crystal, space group, system, theory, result, expt.
Ca2YAgSe4, Cmmm, -, r2SCAN+rVV10, density 4.95 g/cm³; energy above competing phases 22 meV/atom; cohesive energy 4.71 eV/atom, -
ordered Mg0.5Zn0.5PtSn, "I-42d, tetragonal", -, r2SCAN+rVV10, width of the hyperbolic range of photon energy 0.00 eV; chroma C* 43; lightness L* 89; redness a* -5; yellowness b* 43; least plasma energy over polarisations 6.90 eV, -
LuCuAs2, P4/nmm, -, r2SCAN meta-GGA, density 9.01 g/cm³; energy above competing phases 6 meV/atom; cohesive energy 4.33 eV/atom; states at Fermi level 0.19 per eV per atom, -
ordered Hf0.75Zr0.25H, "Cmmm, orthorhombic", element: H, "a learned potential, harmonic, on a structure that the potential relaxed and DFT didn't", "lowest optical phonon at Γ (negative if imaginary) by a learned potential 98 cm⁻¹; highest phonon at Γ without the LO shift by a learned potential 1381 cm⁻¹; lowest phonon among the waves that double the cell (negative if imaginary) by a learned potential 60 cm⁻¹; most imaginary phonon (negative, or 0 if there is none) by a learned potential 0 cm⁻¹; top of the phonon spectrum by a learned potential 1392 cm⁻¹; mean phonon frequency by a learned potential 712 cm⁻¹", -
HfZr2O, "P6_3/mmc, hexagonal", -, r2SCAN meta-GGA, volume 18 Å³ per atom, -
Ca2TiO4, "P2_1/c, monoclinic", -, r2SCAN meta-GGA, static dielectric constant 58, -
Zr2RuCu, Fm-3m, -, anisotropic Eliashberg theory in PBEsol, superconducting temperature by anisotropic Eliashberg theory 4.3 K, -
orthorhombic silicon(IV) sulfide, "Ibam, orthorhombic", -, "an independent-particle absorption spectrum (r2SCAN+rVV10, shifted to HSE06's gap)", birefringence at 589 nm 0.215; refractive index at 589 nm 2.13; calculated height of the onset of absorption above the band gap 0.74 eV, -
GaAsBr, "P-3m1, trigonal", -, r2SCAN+rVV10, net magnetic moment 0.0 μB per atom, -
SrLuPt2P2, "P-3m1, trigonal", -, r2SCAN meta-GGA, density 9.87 g/cm³; energy above competing phases -12 meV/atom; cohesive energy 5.39 eV/atom; states at Fermi level 0.17 per eV per atom, -
Cs2AuF, "Cmcm, orthorhombic", -, r2SCAN+rVV10, bulk modulus 17 GPa, -
SrAl2H2, "P-3m1, trigonal", -, r2SCAN meta-GGA, volume 17 Å³ per atom, volume 16.75 Å³/atom (diffraction)
Rb6CdBr8F32, P422, -, HSE06 hybrid DFT, calculated least direct gap 4.73 eV, -
TiMoS5, "Pmn2_1, orthorhombic", temperature: 300, r2SCAN+rVV10, lattice thermal conductivity in its best direction at 300 K by the Boltzmann equation in r2SCAN 15.54 W/(m K); mean lattice thermal conductivity with one isotope of each element at 300 K by the Boltzmann equation in r2SCAN 10.81 W/(m K); share of the heat-carrying phonons' scattering that is by four-phonon collisions at 300 K by the Boltzmann equation in r2SCAN 19 %; free path beyond which half of the heat is carried at 300 K by the Boltzmann equation in r2SCAN 37.8 nm, -
cesium beryllium borate fluoride, "R32, rhombohedral", -, r2SCAN meta-GGA, density 3.36 g/cm³; energy above competing phases -27 meV/atom; cohesive energy 5.79 eV/atom, -
BaNiP2, "Cmcm, orthorhombic", temperature: 300, Boltzmann equation in PET-OMat (on a structure that the potential relaxed and DFT didn't), "mean lattice thermal conductivity at 300 K by the Boltzmann equation in a learned potential 3.40 W/(m K); lattice thermal conductivity in its best direction at 300 K by the Boltzmann equation in a learned potential 4.50 W/(m K); lattice thermal conductivity in its worst direction at 300 K by the Boltzmann equation in a learned potential 1.90 W/(m K); ratio of the best direction's lattice thermal conductivity to the worst's at 300 K by the Boltzmann equation in a learned potential 2.33; mean lattice thermal conductivity with one isotope of each element at 300 K by the Boltzmann equation in a learned potential 3.40 W/(m K); mean width of the phonons, as a share of their frequency, at 300 K by the Boltzmann equation in a learned potential 1.9 %", -
Rb2Te5, "C2/m, monoclinic", -, "r2SCAN, of the electrons alone, at long wavelengths", birefringence 1.244; refractive index 3.438, -
Ca4CdO5, "I4/m, tetragonal", -, r2SCAN meta-GGA, formation energy -2.8 eV per atom, -
Zr3Ru3SiP2, P-62m, -, r2SCAN meta-GGA, density 7.99 g/cm³; energy above competing phases -41 meV/atom; cohesive energy 6.45 eV/atom; states at Fermi level 0.47 per eV per atom, -
Pr2MgCu2Ag4, "C2/m, monoclinic", -, "a learned potential, Reuss's bound at 300 K, on a structure that the potential relaxed and DFT didn't", Reuss bulk modulus at 300 K by a learned potential 73.7 GPa, -
GeCl, P63/mmc, -, vdW-DF3-opt2, formation energy -0.6 eV per atom, -
SrBiAlO4, "Cm, monoclinic", -, r2SCAN meta-GGA, volume 13 Å³ per atom, -
AgCN, R3m, -, TASK, calculated band gap 4.2 eV, -
NbSe2Br2, "C2/m, monoclinic", -, DD-r2SCANH with spin-orbit coupling, excess of the least direct gap over the band gap by DD-r2SCANH 0.04 eV, -
La2GeSiSe, R3m, -, DFT (PBEsol), resistivity at 300 K 38 μΩ cm, -
RbGaO2, Pbca, -, HSE06 hybrid DFT, calculated band gap 4.9 eV, -
monoclinic argentic oxide, -, -, HSE06 hybrid DFT, calculated least direct gap 1.09 eV, -
Cu2Ga4Te7, "C2, monoclinic", -, r2SCAN+rVV10, density 5.83 g/cm³; energy above competing phases -2 meV/atom; cohesive energy 3.27 eV/atom, "Cu2Ga4Te7 (sphalerite, F-43m): density 5.84 g/cm³ (experimental, not X-ray)"
Ni6SbTe2, "I4mm, tetragonal", -, r2SCAN meta-GGA, density 8.89 g/cm³; energy above competing phases 36 meV/atom; cohesive energy 4.02 eV/atom; states at Fermi level 0.63 per eV per atom, -
β-gallium sesquiselenide, "Cc, monoclinic", -, HSE06 hybrid DFT, calculated least direct gap 2.10 eV; density 4.90 g/cm³, band gap 2.28 eV (optical absorption edge)
LaC2, Pa-3, -, r2SCAN meta-GGA, formation energy -0.1 eV per atom, "LaC2 (I4/mmm): formation enthalpy -17 kcal/mol, or -0.246 eV/atom (298 K)"
LuScNi2B8, "Amm2, orthorhombic", -, DFT (PBEsol), "mean linear thermal expansion at 300 K in the full quasi-harmonic approximation by PBEsol 7.7 10⁻⁶/K; share of the other modes' expansion at 300 K that stiffening modes cancel, by PBEsol 0.0 %", -